{"formula": "TiMo3", "sg": "Fm-3m", "case": "(110) surface, 6.6 Å film", "xc": "SCAN+rVV10", "work function [eV]": 4.74}
{"formula": "Ga5Al3P5As3", "sg": "Pm, monoclinic", "case": "Si_P (site 5 of 5), site fraction 1/10", "xc": "DFT-r2SCAN", "a-axis length [angstrom]": 7.957, "lattice parameter b [angstrom]": 3.893, "c lattice constant [angstrom]": 11.21, "mean dopant–neighbour distance over the 4 closest atoms [angstrom]": 2.386, "ΔV/V (per-atom volumes) [%]": 0.455}
{"formula": "BaPd5Ga2", "sg": "Immm", "case": "(010) surface, 10.6 Å film", "xc": "DFT-HSE06", "calculated band gap Eg [eV]": 0.00}
{"formula": "HfSnPtS6", "sg": "Cm", "xc": "GLLB-SC", "remark": "doubtful", "effective mass of electrons [m0]": 1.20}
{"formula": "Mg3ZnGa4 intermetallic", "sg": "P-1, triclinic", "case": "V_Zn^{0}, 32-atom simulation cell", "xc": "DFT-HSE06", "electronic DOS in a window of about ±0.4 eV centered on the Fermi energy [states/eV per atom]": 0.305}
{"formula": "RbSbF3Br", "sg": "P-1, triclinic", "case": "(010) surface, thickness t = 6.8 Å", "xc": "SOGGA", "ionization energy [eV]": 5.93}
{"formula": "SrCaPtAu intermetallic", "case": "slab model of the (110) surface, approximately 8 Å thick, with Cu on the outermost Au sites", "xc": "DFT-PBEsol", "remark": "doubtful: the k-mesh, or the interpolation on it, may be too coarse", "work function [eV]": 2.85}
{"formula": "molybdenum aluminum carbide (Mo2AlC)", "sg": "R3m, rhombohedral", "case": "(11-20) surface, thickness t = 9.0 Å", "xc": "DFT (LDA)", "remark": "doubtful: it includes the strain energy of another functional's geometry", "E_surf [J/m²]": 2.92}
{"formula": "MoAl4 intermetallic", "sg": "P1, triclinic", "case": "Si_Al (site 2 of 7), site fraction 1/24", "xc": "DFT-HSE06", "substitution energy E_sub [eV]": -0.02}
{"formula": "Mn3Ge", "sg": "R-3m", "xc": "SOGGA11", "electronic DOS in a window of about ±0.4 eV centered on the Fermi energy [states/eV per atom]": 1.475, "degree of spin polarisation around EF [%]": 37.64, "highest spin moment of any atom [Bohr magnetons]": 1.744, "experiment": "Mn3Ge (P63/mmc): ordered moment 2.2 μB (for Mn, give or take 0.1, at 10 K, by polarised neutron diffraction, on a single crystal)"}
{"formula": "yttrium scandium indium nitride (YSc3In2N6)", "sg": "P-3m1, trigonal", "case": "V_In^{0}, 36-atom simulation cell", "xc": "HISS", "remark": "doubtful", "M_tot per cell [Bohr magnetons]": 3}
{"formula": "Pt2In3 intermetallic", "sg": "P-3m1, trigonal", "case": "(10-10) surface, thickness t = 3.9 Å", "xc": "DFT-r2SCAN", "avg. NN distance rNN [angstrom]": 2.649, "film thickness (nucleus to nucleus) [angstrom]": 3.048, "shortest interatomic distance d_min [angstrom]": 2.646}
{"formula": "YTeO", "sg": "Cmce, orthorhombic", "xc": "DFT-r2SCAN", "ρ_calc [g cm⁻³]": 6.191, "avg. NN distance rNN [angstrom]": 2.459, "a-axis length [angstrom]": 13.30, "lattice parameter b [angstrom]": 6.142, "c lattice constant [angstrom]": 6.108, "average distance d_avg from Y to the 4 nearest atoms [angstrom]": 2.352}
{"formula": "Pt2AgCu4", "sg": "R3m", "case": "(11-20) surface, 6.7 Å film", "xc": "DFT-r2SCAN", "avg. NN distance rNN [angstrom]": 2.494, "film thickness (nucleus to nucleus) [angstrom]": 5.817, "shortest interatomic distance d_min [angstrom]": 2.381}
{"formula": "magnesium gallium tin arsenide (MgGa2SnAs4)", "sg": "I-42m, tetragonal", "case": "Al_Ga, site fraction 1/8", "xc": "DFT-HSE06", "remark": "doubtful: it includes the strain energy of another functional's geometry", "substitution energy E_sub [eV]": -0.36}
{"formula": "yttrium iridium germanide (YIrGe)", "sg": "Pnma, orthorhombic", "case": "V_Ge^{0}, 24-atom simulation cell", "xc": "r2SCAN+SOC", "electronic DOS in a window of about ±0.4 eV centered on the Fermi energy [states/eV per atom]": 0.467}